Calculated properties

crystal & symmetry & system & functional & remark & result & expt. \\
\hline
tetragonal PbTiO3 & P4mm & - & TPSS & doubtful & mean electron effective mass 0.82 m_e & - \\
Al2 N7 Sc2 Y3 & R3m & -1.5% biaxial strain in the (0001) plane & PET-OMat-S (machine-learned potential) & - & energy relative to the unstrained cell 7.275 meV/atom; mean in-plane stress, positive in tension -6.645 GPa & - \\
Ba1 O6 Sr1 Ti1 Zr1 & F-43m & - & PBEsol & - & volume 13.3 Å³/atom & - \\
Ta1 Ti2 W3 & P3m1 & -0.8% biaxial strain in the (0001) plane & PBEsol & - & density of states within about 0.2 eV of the Fermi level 1.061 states/eV per atom; energy relative to the unstrained cell 2.587 meV/atom; mean in-plane stress, positive in tension -2.824 GPa & - \\
rock-salt InN & Fm-3m & +1.5% uniaxial strain along [001], other dimensions held & LDA & without LO-TO splitting & highest zone-center phonon frequency 282 cm-1 & InN (F-43m): highest zone-centre phonon 457 cm⁻¹ (film, Raman scattering) \\
Hf3 Se8 Zr1 & C2/m & +1% biaxial strain in the (100) plane & PBE+D3(BJ) & doubtful: the gap is so narrow that the bands may be inverted & hole mass (harmonic mean over directions) 0.389 m_e & - \\
O1 Sn1 & - & nanosheet & LDA & doubtful: it relaxed to a cell whose proportions differ from the given one's by over 8% & lowest optical phonon at the zone centre (negative if imaginary) 97.07 cm⁻¹ & - \\
Mg1 S2 Zn1 & Cm & -1.2% biaxial strain in the (001) plane & MACE-MPA-0 (machine-learned potential) & - & energy relative to the unstrained cell 2.259 meV/atom; mean in-plane stress, positive in tension -1.412 GPa & - \\
Co1 Fe2 O4 & Fd-3m & at 20 GPa & PBEsol & - & lattice constant a 7.859 Å; density 6.420 g/cm³; mean distance to the nearest neighbour 1.850 Å; shortest distance from O to its first shell of neighbours 1.834 Å; longest distance from O to its first shell of neighbours 1.892 Å; change in volume -6.812 % & Co1 Fe2 O4 (cubic spinel, Fd-3m) at ambient pressure: a = 8.415 Å (ceramic, 298 K, XRD); Co1 Fe2 O4 (spinel, Fd-3m) at ambient pressure: density 5.27 g/cm³ (X-ray density) \\
Ga1 Ge1 & I-4m2 & - & PBE & - & calculated band gap 0.00 eV & - \\
zinc-blende GaN & F-43m & - & r²SCAN & - & volume 11.4 Å³/atom & GaN (P63mc): volume 11.52 Å³/atom (diffraction) \\
h-MgO & P63/mmc & - & SevenNet-0 (machine-learned potential) & without LO-TO splitting & highest zone-center phonon frequency 504 cm-1 & MgO (rocksalt, Fm-3m): highest zone-centre phonon 396 cm⁻¹ (single crystal, 300 K, infrared spectroscopic ellipsometry) \\
Si7Ge & P-43m & - & GFN1-xTB (tight binding) & - & calculated band gap 0.23 eV & - \\
Hf1 Pt2 S1 Se5 & - & nanosheet & HSE06@PBE & doubtful & electron affinity 4.57 eV & - \\
S1 Se1 W1 & P-3m1 & - & PBE+D3(BJ) & - & volume 18.6 Å³/atom & - \\
MgLa2CrO6 & P-1 & - & r²SCAN & - & largest spin moment on one atom 1.970 μB & - \\
C2 Co3 Fe3 Pb2 & Pmmm & - & PET-OMat-S (machine-learned potential) & - & formation energy 0.26 eV/atom & - \\
cubic SrVO3 & Pm-3m & spins alternating (111) planes & PBEsol & - & density of states within about 0.4 eV of the Fermi level 0.330 states/eV per atom; energy relative to the ferromagnetic start -3.30 meV per V atom & - \\
NaBi & P4/mmm & - & PBE & without LO-TO splitting & highest zone-center phonon frequency 164 cm-1 & - \\
Al4 C1 N3 Ti8 & P-3m1 & +2% biaxial strain in the (0001) plane, other dimensions held & r²SCAN & - & mean distance to the nearest neighbour 2.295 Å; shortest distance from C to its first shell of neighbours 2.112 Å; longest distance from C to its first shell of neighbours 2.112 Å & - \\
C1 Cr2 N1 & P4/mmm & at 8 GPa & PBEsol & - & density of states within about 0.2 eV of the Fermi level 0.801 states/eV per atom; mean Fermi velocity 2.572 10⁵ m/s; spin polarisation near the Fermi level 30.16 %; largest spin moment on one atom 1.683 μB & - \\
Ba1 Bi1 Mn1 Pb1 & Imm2 & +2.4% uniaxial strain along [001] & PBE & - & density of states within about 0.2 eV of the Fermi level 0.602 states/eV per atom; spin polarisation near the Fermi level -1.44 %; largest spin moment on one atom 3.839 μB; energy relative to the unstrained cell 0.897 meV/atom; uniaxial stress, positive in tension 0.417 GPa & - \\
In1 La3 & P63/mmc & -3.6% biaxial strain in the (10-10) plane & vdW-DF & - & density of states within about 0.2 eV of the Fermi level 1.409 states/eV per atom; energy relative to the unstrained cell 13.86 meV/atom; mean in-plane stress, positive in tension -1.928 GPa & - \\
HfNbAl3C4 & P-6m2 & - & PBEsol & - & density of states within about 0.4 eV of the Fermi level 0.143 states/eV per atom & - \\
Si1 Sn1 & P63mc & - & PBEsol & doubtful: it includes the strain energy of another functional's geometry & energy relative to the P2/c structure -56.75 meV/atom & - \\
fluorite-type NbH2 & - & - & PBE & - & elastic constant C44 89.91 GPa; Poisson's ratio (Hill average) 0.303; longitudinal speed of sound in a polycrystal 6.587 km/s; transverse speed of sound in a polycrystal 3.503 km/s; elastic Debye temperature 586.4 K & - \\
Al1 In3 Sb4 & Cm & - & PBEsol & - & energy relative to the Cm order with 42% unlike pairs 4.690 meV/atom & - \\
cubic SrTiO3 & - & -1% uniaxial strain along [001] & PET-OMAD-S (machine-learned potential) & - & energy relative to the unstrained cell 1.097 meV/atom; uniaxial stress, positive in tension -3.019 GPa & - \\
Ca1 Co3 O8 V1 & R-3m & - & PBE+U & - & lattice constant a 5.649 Å; lattice constant c 16.62 Å & - \\
Co3 Pd1 & Imm2 & - & PBEsol & - & density of states within about 0.2 eV of the Fermi level 0.904 states/eV per atom; mean Fermi velocity 3.328 10⁵ m/s; spin polarisation near the Fermi level -69.23 %; largest spin moment on one atom 1.737 μB & - \\
Cd1 Co1 O2 & P4/mmm & - & LDA & not the ground state & net magnetic moment 0.75 μB/atom & - \\
NbCuCo2 & P4/mmm & - & PBEsol & - & density of states within about 0.2 eV of the Fermi level 0.201 states/eV per atom; mean Fermi velocity 4.069 10⁵ m/s & - \\